ScHf₅Pd₁₆Si₇ (scandium hafnium palladium silicide) (I4mm, #107), (310) surface by r2SCAN meta-GGA -> surface energy γ 1.9 J m⁻²
Ga₁₂Ge₂In₁₁P₂₃ (Pm, #6) by r2SCANh -> calculated band gap with SOC 0.96 eV, density 4.51 g/cm³, energy above the lowest-energy combination of other phases 59 meV/atom
Sc4CuAu3 (Im-3m), neutral Cu vacancy, Cu-rich by r2SCAN meta-GGA -> formation energy E_f 0.9 eV
HgMoTe₂ (mercury molybdenum telluride) (P6₃/mmc, #194) by r2SCAN+rVV10 -> G-modulus 18 GPa, E-modulus 45 GPa
Pb₄Al₆O₁₃ (lead aluminum oxide) (I4̄3m, #217) by r2SCAN meta-GGA -> B0 95 GPa
Zr5Ti7O24 (Pc) by DD-r2SCANH with spin-orbit coupling -> offset of the lowest direct gap above the band gap computed with DD-r²SCANH 0.00 eV
hexagonal Be₃N₂ by HSE06 hybrid DFT -> calculated bandgap 4.6 eV [lab value: Be3N2 (Ia-3): band gap 3.8 eV (film, ellipsometry)]
GaMoO3 (R-3) by r2SCAN+U -> heat of formation -2.0 eV per atom